Computed values

When ScAl(SH)₂S₂ (P1) is calculated with r²SCAN+rVV10, the cell volume per atom is 19.2 A^3/atom. We ran r²SCAN+rVV10 on Cs2KBiF6 (I4/m) and found that its cell volume per atom is 21.3 A^3/atom. Measurements on Cs2KBiF6 (Fm-3m) find a volume of 21.83 Å³/atom (diffraction). When LuPdGe (Pnma) is calculated with r²SCAN, the cell volume per atom is 18.5 A^3/atom. When Cs2NaTlH6 (Fm-3m) is calculated with r²SCAN, the cell volume per atom is 17.7 A^3/atom. When Lu2Fe2Ga2C (C2/m) is calculated with r²SCAN, the cell volume per atom is 15.9 A^3/atom. We ran r²SCAN+rVV10 on farringtonite trimagnesium phosphate (P2₁/c) and found that its cell volume per atom is 12.0 A^3/atom. In the lab, it shows a volume of 10.99 Å³/atom (diffraction). We ran r²SCAN on RbLi2F3 (Cmcm) and found that its cell volume per atom is 14.5 A^3/atom. When NdCr₂B₆ (Immm) is calculated with GGA-PBE, the cell volume per atom is 9.4 A^3/atom.